Computed values

Sn2PtSe6 [P-31m], +1.5% biaxial strain in the (0001) plane, other dimensions held by hybrid DFT (HSE06) -> calculated minimum direct energy gap 1.664 eV
InCdAsS [R3m, no. 160] by PET-OMAD-S (machine-learned potential) -> incompressibility 56 GPa
ZnCdLi$_{2}$As$_{2}$ [R3m, no. 160] by DFT (r2SCAN) -> mass density 4.997 g/cm^3, avg. NN distance r$_{NN}$ 2.595 Å, a-axis length 4.310 Å, c 21.16 Å, average As-site bond length (8 nearest neighbors) 2.643 Å
Mg2BeHgZn2Te6 [C2] by MACE-MPA-0 (machine-learned potential) -> E$_{f}$ -0.53 eV atom⁻¹
wolframite-type NbScO$_{4}$, +1% uniaxial deformation along [001] by hybrid DFT (HSE06) -> average volume per atom 11.6 Å^3/atom
MoSeTe [P-3m1] by rVV10 -> mass density 7.037 g/cm^3, avg. NN distance r$_{NN}$ 2.685 Å, a-axis length 3.486 Å, c 13.57 Å, average Mo-site bond length (6 nearest neighbors) 2.685 Å
Ti$_{2}$TaC$_{3}$ [P4/nmm, no. 129] by DFT (r2SCAN) -> room-temperature resistivity 24.1 μΩ cm
Zr3TiP2Te4 [Pm] by sX-LDA -> calculated E$_{g}$ 0.00 eV
PbCdLi$_{2}$O$_{4}$ [I$\bar{4}$2m, no. 121] by DFT-PBEsol -> softest optical mode frequency at q = 0 (negative if unstable) 90.78 1/cm
NiFe$_{2}$Pt [R$\bar{3}$m, no. 166] by MACE-MPA-0 (machine-learned potential) -> incompressibility 192 GPa
Al$_{5}$Ni$_{4}$Ti [P4/mmm, no. 123], lattice parameters set to CoNi$_{4}$Al$_{5}$ values by OFR2 -> electronic density of states near the Fermi level (within about 0.2 eV) 0.440 states/eV per atom
AgCd$_{2}$Nb [P4/mmm, no. 123] by mBEEF -> calculated E$_{g}$ 0.00 eV
Sr4BrCl7 [Pm] by hybrid DFT (HSE06) -> average volume per atom 31.5 Å^3/atom
trigonal Se [P3$_{1}$21, no. 152], -0.75% uniaxial deformation along [1$\bar{1}$00] by optB88-vdW (remark: doubtful: it relaxed to a cell whose proportions differ from the given one's by over 8%; without LO-TO splitting) -> ω$_{max}$(Γ) 199 1/cm [observed: unstrained Se (trigonal, P3121): highest zone-centre phonon 233 cm⁻¹ (vibrational spectroscopy)]
CaSrBa$_{3}$O$_{5}$ [Cm, no. 8] by DFT-PBEsol (remark: doubtful: the cell and its end members may not have kept one structure) -> ΔE$_{mix}$ vs. I4/m Sr$_{4}$CaO$_{5}$ and I4/m Ba$_{4}$CaO$_{5}$ 13.73 meV per atom
ZnMgNa$_{2}$As$_{2}$ [P$\bar{4}$m2, no. 115] by PET-OMAD-S (machine-learned potential) -> incompressibility 36 GPa